{"compound": "ordered LiIn0.5Al0.5Te2", "space_group": "#82", "method": "PET-MAD-S 1.6+D3(BJ) (machine-learned potential)", "shear modulus (Hill average) [GPa]": 13.32, "Young's modulus (Hill average) [GPa]": 34.54, "elastic constant C11 [GPa]": 38.75, "elastic constant C12 [GPa]": 20.50, "elastic constant C13 [GPa]": 24.07, "elastic constant C33 [GPa]": 41.04}
{"compound": "ordered TiPtPdIn0.5Al0.5", "space_group": "#115", "method": "HSE06", "formation energy [eV/atom]": -0.9}
{"compound": "MgScTi", "space_group": "#107", "method": "r2SCAN", "density of states within about 0.2 eV of the Fermi level [states/eV per atom]": 0.651, "mean Fermi velocity [10⁵ m/s]": 2.925, "Drude plasma energy (mean over directions) [eV]": 2.916, "Drude plasma energy (in the basal plane) [eV]": 3.335, "Drude plasma energy (along c) [eV]": 1.806, "resistivity times mean free path, ρλ (mean over directions) [10⁻¹⁶ Ω m²]": 22.16}
{"compound": "PbSi3Ge4", "space_group": "#160", "method": "PBEsol", "formation energy [eV/atom]": 0.2}
{"compound": "Rb2Zn2AsSb", "space_group": "P-6m2", "system": "on the lattice of K2Zn2AsSb", "method": "HSE06", "theoretical smallest direct gap [eV]": 0.465}
{"compound": "ZnPbF6", "space_group": "#148", "system": "+2% [1-100] uniaxial strain", "experiment": "unstrained ZnPbF6 (R-3): volume = 13.86 Å³/atom (diffraction)", "method": "PBEsol", "volume [Å³/atom]": 15}
{"compound": "FeCo5", "space_group": "#189", "method": "MEAM (force field)", "volume [Å³/atom]": 11}
{"compound": "Cr3Si-type Nb3Pt", "method": "TM", "density of states within about 0.2 eV of the Fermi level [states/eV per atom]": 1.291}
{"compound": "ordered BeSe0.4Te0.6", "space_group": "#119", "method": "r2SCAN", "static dielectric constant": 8}
{"compound": "RbCsAg3AuAs2", "space_group": "#8", "method": "r2SCAN", "remark": "doubtful", "static dielectric constant": 13}
{"compound": "MoCo3", "space_group": "#59", "method": "PBEsol+SOC", "magnetic moment [μB/atom]": 0.3}
{"compound": "BaRu2Sb2", "space_group": "#139", "method": "PET-OMat-S (machine-learned potential)", "remark": "without LO-TO splitting", "highest zone-center phonon [cm-1]": 230}
{"compound": "Rb3SeF", "space_group": "#221", "method": "SevenNet-l3i5 (machine-learned potential)", "volume [Å³/atom]": 32}
{"compound": "MgS", "space_group": "P42/mnm", "system": "at 6 GPa", "experiment": "MgS (Fm-3m) at ambient pressure: volume = 17.61 Å³/atom (diffraction)", "method": "PET-OMat-S (machine-learned potential)", "volume [Å³/atom]": 17}
{"compound": "NaLiCdO2", "space_group": "#12", "system": "under biaxial strain of +2.25% in the (001) plane", "method": "r2SCAN", "remark": "without LO-TO splitting", "highest zone-center phonon [cm-1]": 551}
{"compound": "Sc2PS", "space_group": "C2/m", "method": "AM05", "density of states within about 0.4 eV of the Fermi level [states/eV per atom]": 0.386}
{"compound": "W3IrPt2", "space_group": "#123", "method": "PET-OMat-S (machine-learned potential)", "bulk modulus [GPa]": 292}
{"compound": "W2CrSi2C5", "space_group": "#156", "system": "with the lattice vectors of W2HfSi2C5", "method": "r2SCAN", "mean distance to the nearest neighbour [Å]": 1.987, "mean distance from the Cr site to its 4 nearest neighbours [Å]": 1.996}
{"compound": "Rb2SeCl4I2", "space_group": "#139", "method": "PET-MAD-S 1.6 (machine-learned potential)", "formation energy [eV/atom]": -1.2}
{"compound": "NbRu", "space_group": "#59", "method": "HSEsol", "density of states within about 0.4 eV of the Fermi level [states/eV per atom]": 0.937}
{"compound": "W4Rh", "space_group": "#166", "system": "with the lattice vectors of Nb4Rh", "method": "PBEsol+DMFT", "largest lasting moment of a d shell in the paramagnet [μB]": 0.173, "largest instantaneous moment of a d shell [μB]": 1.311, "mass enhancement of the quasiparticles": 1.064}
{"compound": "Mg2Ni3As", "space_group": "#166", "method": "r2SCAN", "remark": "without LO-TO splitting", "highest zone-center phonon [cm-1]": 351}
{"compound": "ordered FeAl0.75Ga0.25Ge", "space_group": "#107", "method": "PBEsol", "density of states within about 0.4 eV of the Fermi level [states/eV per atom]": 0.645, "shear modulus (Hill average) [GPa]": 81.28, "Young's modulus (Hill average) [GPa]": 205.1, "highest zone-centre vibration of the computed cell [cm⁻¹]": 363.0, "energy of mixing from FeAlGe and FeGaGe in the P4/nmm structure [meV/atom]": -0.114, "Poisson's ratio (Hill average)": 0.262}
{"compound": "LiVN2", "space_group": "#122", "method": "revTPSS", "volume [Å³/atom]": 11}
{"compound": "Li2AcGaSe3S", "space_group": "#8", "method": "r2SCAN", "mean distance from the Ga site to its 4 nearest neighbours [Å]": 2.370}
{"compound": "ZrRhPdAu", "space_group": "#47", "system": "-1.6% [010] uniaxial strain", "method": "PBEsol", "remark": "without LO-TO splitting", "highest zone-center phonon [cm-1]": 202}
{"compound": "ordered Mg0.75Cd0.25O", "space_group": "#47", "method": "PBEsol+D3", "volume [Å³/atom]": 10}
{"compound": "monoclinic magnesium tungstate", "system": "under biaxial strain of +1.6% in the (001) plane", "experiment": "unstrained MgWO4 (P2/c): volume = 10.98 Å³/atom (diffraction)", "method": "PBEsol", "volume [Å³/atom]": 11}
{"compound": "BaRh3Sn2", "space_group": "#191", "method": "WC", "remark": "doubtful: it includes the strain energy of another functional's geometry", "formation energy [eV/atom]": -0.5}
{"compound": "ordered Mo1.5W0.5IrCu", "space_group": "#21", "method": "MACE-MPA-0 (machine-learned potential)", "shear modulus (Hill average) [GPa]": 97.99, "Young's modulus (Hill average) [GPa]": 263.5, "highest zone-centre vibration of the computed cell [cm⁻¹]": 228.9, "energy of mixing from W2IrCu and Mo2IrCu in the I4/mmm structure [meV/atom]": 1.271, "Poisson's ratio (Hill average)": 0.345, "longitudinal speed of sound in a polycrystal [km/s]": 5.410}
{"compound": "CaScCu2Pb2", "space_group": "#164", "system": "under biaxial strain of +1.5% in the (0001) plane", "method": "HISS", "density of states within about 0.2 eV of the Fermi level [states/eV per atom]": 0.324, "mean in-plane stress, positive in tension [GPa]": 2.310}
{"compound": "FeCuN", "space_group": "#129", "method": "HSE06", "remark": "without LO-TO splitting", "highest zone-center phonon [cm-1]": 529}